Simulation summary

We ran MACE-MPA-0 (machine-learned potential) on tetragonal Ni₂AuTa [I4/mmm] and found that its formation enthalpy is -0.18 eV atom⁻¹.
We ran r2SCAN on rhombohedral GaZnPS [R3m] and found that its lowest q = 0 optical phonon frequency ν_opt (minus sign if imaginary) is 77.89 cm^-1, its average ε∞ is 7.245, its average lattice thermal conductivity at room temperature is 31.57 W m-1 K-1, its lattice thermal conductivity perpendicular to the c axis at room temperature is 30.56 W m-1 K-1, its lattice thermal conductivity (κxx + κyy + κzz)/3 at room temperature with one isotope per element is 33.07 W m-1 K-1 and its isotropically averaged refractive index n(λ → ∞) is 2.692.
When trigonal Zr₂SSe₂Te [P3m1] is calculated with rVV10, the compression modulus is 34 GPa.
When Sc3Pd2Zn3 [P-62m] is calculated with r2SCAN+SOC, the formation enthalpy is -0.61 eV atom⁻¹.
We ran MACE-MPA-0 (machine-learned potential) on cubic InRh₂Ti [Fm-3m] (constrained to the MgRh₂In lattice) (remark: without LO-TO splitting) and found that its highest Γ-point phonon frequency is 184 cm^-1.
When cinnabar (mercury(II) sulfide) ((0001)-plane biaxial strain: +3%) is calculated with HSE06+D3(BJ), the average volume per atom is 24.0 Å3/atom. Experimentally, unstrained HgS (P3221) has a volume of 23.55 Å³/atom (diffraction).
When W2P3 [P63/mmc] is calculated with r2SCAN+D3(BJ), the formation enthalpy is -0.16 eV atom⁻¹.
We ran HSE06 on AgSbAs2 [I-42d] and found that its formation enthalpy is 0.12 eV atom⁻¹.
When monoclinic TlAsF₄ [C2] is calculated with r2SCAN, the lowest q = 0 optical phonon frequency ν_opt (minus sign if imaginary) is 44.79 cm^-1, the average ε∞ is 2.626 and the isotropically averaged refractive index n(λ → ∞) is 1.620.
When monoclinic SnInAg [P2/m] is calculated with PBEsol (remark: without LO-TO splitting), the highest Γ-point phonon frequency is 142 cm^-1.
We ran r2SCAN on monoclinic AlAg₃La₂ [Cm] and found that its average volume per atom is 24.2 Å3/atom.
When tetragonal InCu₃Mg₄ [P4/mmm] is calculated with HSE06 (remark: without LO-TO splitting), the highest Γ-point phonon frequency is 282 cm^-1.
We ran PBEsol on tetragonal GaAgSiSe₄ [I-4] and found that its average volume per atom is 23.8 Å3/atom.
We ran r2SCAN on cubic RuMoNb₂ [Fm-3m] and found that its lowest q = 0 optical phonon frequency ν_opt (minus sign if imaginary) is 192.7 cm^-1.
We ran LDA on tetragonal PtBa₃O₄ [I4/mmm] ((001)-plane biaxial strain: +1%, cell clamped out of plane) (remark: without LO-TO splitting) and found that its highest Γ-point phonon frequency is 626 cm^-1.
When hexagonal AsTeBr [P6₃mc] is calculated with vdW-DF-C09, the average volume per atom is 28.6 Å3/atom.
We ran PBEsol on cubic Cu₃Ir [Pm-3m] and found that its direction-averaged Drude plasma frequency is 5.180 eV, its orientation-averaged ρλ product is 8.278 10⁻¹⁶ Ω m², its ν_VRH is 0.362, its aggregate compressional wave velocity VP is 4.835 km s⁻¹, its polycrystalline transverse sound velocity is 2.251 km s⁻¹ and its θD from elastic constants is 328.9 K.
When tetragonal ZnSrGeS₄ [I-4] is calculated with vdW-DF-cx, the calculated lowest direct band-gap energy E_dir is 1.734 eV. Measurements on ZnSrGeS4 (orthorhombic, Fdd2) find a band gap of 3.63 eV.
We ran r2SCAN on cubic CsO4Cl [F-43m] and found that its lowest q = 0 optical phonon frequency ν_opt (minus sign if imaginary) is 58.54 cm^-1.
We ran HSE06 on cubic cesium hexaiodozirconate and found that its calculated energy gap is 2.78 eV.
When tetragonal SnZn₂Mg₃ [P4/mmm] is calculated with WC (remark: doubtful), the electronic density of states near the Fermi level (within about 0.4 eV) is 0.345 states/eV per atom.
We ran HSE06 on MgPbSeS [I41md] (on the lattice of MgCdSeS) and found that its calculated lowest direct band-gap energy E_dir is 0.917 eV.
When BaAgIBr2 [C2/m] is calculated with PBEsol, the average ε∞ is 4.218 and the isotropically averaged refractive index n(λ → ∞) is 2.054.
When ZrMo2O8 [P-3m1] is calculated with r2SCAN+D3(BJ) (remark: doubtful: two programs disagree under rVV10), the average volume per atom is 15.9 Å3/atom. In experiments on ZrMo2O8 (C2/c), the volume is 13.00 Å³/atom (diffraction).